Task: estimate the Boltzmann equation in r2SCAN result for Ta3N5 (Cmcm).
Answer: mean lattice thermal conductivity in r2SCAN at 300 K 13.7 W/(m K)

Measurements on KTb2CuS4 (Cmcm) find a volume of 22.82 Å³/atom (diffraction).
Q: What does DFT (r2SCAN) give for the potassium terbium copper sulfide KTb2CuS4 (Cmcm, No. 63)?
A: The volume is 22.9 Å³/atom.

Task: estimate the DFT (PBEsol) result for the lithium hafnium sulfide LiHfS2 (R3m, No. 160).
Answer: net moment 0.00 μB/atom

Task: estimate the DFT (r2SCAN) result for the bismuth cadmium tin oxide Bi2CdSnO6 (Pc, No. 7).
Answer: density 8.71 g/cm³, energy above competing phases 31 meV/atom and cohesive energy 4.04 eV/atom

Q: What does DFT (r2SCAN) give for Ca2Ge2Bi (P4/mbm, No. 127)?
A: The density is 5.60 g/cm³, the energy above competing phases is 61 meV/atom, the cohesive energy is 3.49 eV/atom and the states at Fermi level is 0.20 per eV per atom.

Task: estimate the DFT (r2SCAN) result for the cobalt manganese oxide CoMnO4 (Cmmm, No. 65) (remark: the magnetic order is undecided).
Answer: largest atomic moment 2.33 μB, magnetisation 0.00 T and lead of parallel spins over the best other order -3 meV per magnetic atom

Q: What does DD-r2SCANH with spin-orbit coupling give for SrGaGeH (P3m1)?
A: The excess of the least direct gap over the band gap by DD-r2SCANH is 0.21 eV.

Q: What does DFT (PBEsol) give for intermetallic LiTiNi2 (Fm-3m, No. 225) (wavelength: 350, thickness: 10)?
A: The least plasma energy over polarisations is 5.75 eV, the ratio of the second-greatest to the greatest of the three principal plasma energies is 1, the reflectance at 350 nm is 63 %, the plasmonic quality −ε1/ε2 at 350 nm is 0.47, the lightness L* is 78 and the redness a* is -2.